1. TaAg2Cu3 (space group P4mm), at 4 GPa: r2SCAN+D3(BJ)-ATM calculated band gap 0.00 eV
2. Hf3SeS4Te (space group P1, #1): r2SCANh calculated band gap 1.42 eV
3. LiCsI2 (space group P4/nmm, #129), +1.5% uniaxial strain along [001]: mBJ calculated band gap 4.90 eV
4. TiF (space group R-3m, #166): PBEsol+DMFT calculated band gap 0.00 eV
5. RuMoVTa (space group P4mm, #99): HSEsol calculated band gap 0.00 eV
6. PtHf2S4Se2 (space group P3m1, #156): DD-r2SCANH calculated band gap 1.29 eV
7. Al4GeHfO10 (space group Amm2, #38): PBE0+SOC calculated band gap 6.61 eV
8. post-perovskite MgGeO3 (space group Cmcm, #63), +2.25% uniaxial strain along [010]: r2SCAN50 calculated band gap 8.20 eV; vs expt.: unstrained MgGeO3 (Pbca): optical gap 5.68 eV (polycrystal, 295 K, diffuse reflectance)
9. Ba4H4At3I (space group I4mm, #107): LDA calculated band gap 2.52 eV
10. CaSrCl4 (space group P4/mmm, #123): GW (G₀W₀@r2SCAN) calculated band gap 7.77 eV
11. Hf4Ge4SeS3 (space group I4mm): LDA calculated band gap 0.00 eV
12. hexagonal BN: r2SCAN calculated band gap 4.81 eV; vs expt.: band gap 6.4 eV (hexagonal, approximate)
13. CuAuF6 (space group R-3, #148): HISS calculated band gap 1.10 eV
14. TaMoWC3 (space group P-6, #174): vdW-DF3-opt2 calculated band gap 0.00 eV
15. SnAg2GeBr6 (space group R3, #146), -1.5% uniaxial strain along [0001]: LDA calculated band gap 2.35 eV
16. Al3CuRu2 (space group Cmmm, #65): HSE12s calculated band gap 0.00 eV
17. HgCu2SiSSe3 (space group Cm, #8): HSE03 calculated band gap 0.95 eV
18. TiPt2In (space group P4/mmm), on the lattice of ScPt2In: LDA+SOC calculated band gap 0.00 eV
19. SnInAgS4 (space group I-4, #82): r2SCAN+SOC calculated band gap 1.60 eV
20. RuNiCaSi2 (space group I-4m2, #119): PBEsol calculated band gap 0.00 eV
21. SnGeO2 (space group P4mm), -1.5% biaxial strain in the (001) plane: LDA calculated band gap 0.16 eV
22. HfSnS2Se2 (space group P-3m1), -1% biaxial strain in the (0001) plane: rSCAN calculated band gap 0.37 eV
23. Zr2Hf (space group P6/mmm, #191): HSE06 calculated band gap 0.00 eV; vs expt.: Zr2Hf (phase not stated): band gap 0 eV (a metal, no gap)
24. GeSiC (space group P3m1, #156): rMGGAC calculated band gap 0.00 eV